Calculated properties

PET-MAD-S 1.6 (machine-learned potential) run on Ru4GeC3 (R3m) (remark: doubtful: it relaxed to a cell whose proportions differ from the given one's by over 8%) finished: bulk modulus = 165 GPa
RPBE run on LaYTa2O8 (C2) (remark: doubtful: it includes the strain energy of another functional's geometry) finished: formation energy = -3.25 eV/atom
PET-OMat-S (machine-learned potential) run on Cu3Si (tricopper silicide) (Fm-3m) finished: formation energy = -0.01 eV/atom; vs experimental value: Cu3Si (phase not stated): formation enthalpy -13.6 kJ/mol
PBEsol run on ordered Si0.5Sn0.5 (R3m) finished: volume = 26.8 Å³/atom
PBEsol run on RbLiTa2O6 (Pmm2), +1% uniaxial strain along [100] finished: mean electron effective mass = 0.47 m_e
LDA run on IrCo3 (P-6m2), -2% biaxial strain in the (0001) plane finished: calculated band gap = 0.00 eV
rSCAN run on BiSb (Pm-3m) finished: mean Fermi velocity = 13.20 10⁵ m/s
PBEsol run on Fe3PdPtNi (P4mm), on the lattice of Fe3CoPtNi finished: mean distance to the nearest neighbour = 2.433 Å, mean distance from the Pd site to its 14 nearest neighbours = 2.691 Å
PBEsol run on hcp cobalt (P63/mmc), -1.2% biaxial strain in the (0001) plane finished: volume = 10.2 Å³/atom; vs experimental value: unstrained Co (P63/mmc): volume 11.08 Å³/atom (diffraction)
PBE run on InGa4AsSb4 (R3m), -0.5% biaxial strain in the (11-20) plane finished: strain normal to the (11-20) plane = 0.309 %
PBEsol run on ordered Hf0.5Zr0.5N (P4/mmm), at 9 GPa finished: volume = 11.2 Å³/atom
PBEsol run on cubic zirconia, at 16 GPa finished: lowest optical phonon at the zone centre (negative if imaginary) = 306.2 cm⁻¹
MACE-MPA-0 (machine-learned potential) run on TaWCo6 (Fm-3m) finished: volume = 11.9 Å³/atom
PBE+U run on Ca3RhFeO6 (R-3c) finished: lattice constant a = 9.222 Å, lattice constant c = 10.89 Å; vs experimental value: a = 9.196, c = 10.786 Å (298 K, powder X-ray diffraction)
PBE run on ordered In0.5Ga0.5Sb (R-3m) finished: volume = 26.5 Å³/atom
PET-MAD-S 1.6 (machine-learned potential) run on TiNbAlC (P-3m1), +0.75% biaxial strain in the (0001) plane finished: volume = 14.4 Å³/atom